Calculated properties

| crystal | symmetry | method | V/N [Å³/atom] | lab value |
|---|---|---|---|---|
| Ag₃O | P3̄1m | r2SCAN-L | 15.6 | volume = 15.16 Å³/atom (diffraction) |
| Mg₂ZnO₃ | P3m1 | DFT-LDA | 11.6 | - |